First-principles data

crystal & symmetry & system & experiment & method & remark & result \\
\hline
Hf$_{2}$Sn$_{3}$S$_{4}$Se$_{6}$ & P3m1 & - & - & PET-OMat-S+D3(BJ) (machine-learned potential) & - & C$_{44}$ 6.78 GPa; Poisson's ratio from the Hill-averaged bulk and shear moduli 0.276 \\
Mn$_{3}$Co$_{4}$Ga & I4/mmm & - & - & MACE-MPA-0 (machine-learned potential) & - & transverse sound velocity v$_{t}$ of the polycrystalline aggregate 3.516 km/s; θ$_{D}$ from the mean sound velocity 509.0 K \\
Y2Mn2Ga2B & C2/m & +1% biaxial strain in the (100) plane, other dimensions held & - & DFT-HSE06 & - & average DOS within approximately ±0.2 eV of the Fermi level 0.366 states/eV per atom; E$_{strain}$ 2.604 meV atom⁻¹; average in-plane stress (σ$_{xx}$ + σ$_{yy}$)/2 (tensile > 0) 2.414 GPa \\
In2BiAs & P-4m2 & - & - & SevenNet-0+D3(BJ) (machine-learned potential) & - & C$_{44}$ 9.85 GPa; Poisson's ratio from the Hill-averaged bulk and shear moduli 0.400; polycrystalline longitudinal elastic wave velocity v$_{l}$ 2.894 km/s; transverse sound velocity v$_{t}$ of the polycrystalline aggregate 1.184 km/s; θ$_{D}$ from the mean sound velocity 124.1 K \\
TaNbPd$_{4}$ & Cmmm & biaxially strained by +1% in the (001) plane & - & DFT-HSE06 & - & calculated band-gap energy 0.00 eV \\
TiGa$_{2}$F$_{8}$ & C2/m & - & - & DFT-PBEsol & doubtful & CBM effective mass 2.90 mₑ \\
LiHTe & Pmc2$_{1}$ & biaxially strained by +0.75% in the (100) plane & - & rev-vdW-DF2 & - & hole eff. mass (directional harmonic avg.) 0.508 mₑ; E$_{strain}$ 0.212 meV atom⁻¹; average in-plane stress (σ$_{xx}$ + σ$_{yy}$)/2 (tensile > 0) 0.207 GPa \\
Zn$_{3}$FeS$_{4}$ & I-42m & - & - & MACE-MPA-0 (machine-learned potential) & - & C$_{44}$ 38.10 GPa; Poisson's ratio from the Hill-averaged bulk and shear moduli 0.338; polycrystalline longitudinal elastic wave velocity v$_{l}$ 5.104 km/s; transverse sound velocity v$_{t}$ of the polycrystalline aggregate 2.523 km/s; θ$_{D}$ from the mean sound velocity 310.7 K \\
Hf2Zr3N4 & P-3m1 & at 6 GPa & - & DFT-r2SCAN & - & V/N 12.9 Å^3/atom \\
C14H10Al2Cl4O4 & P-1 & - & volume = 13.42 Å³/atom (100 K, diffraction) & HSE06+D3(BJ) & - & V/N 13.1 Å^3/atom \\
NiCu6In & P-6m2 & - & - & DFT-r2SCAN & - & V/N 12.5 Å^3/atom \\
Ga3Al2P4As & R3m & +0.5% biaxial strain in the (0001) plane & - & DFT-r2SCAN & - & CBM effective mass 0.36 mₑ \\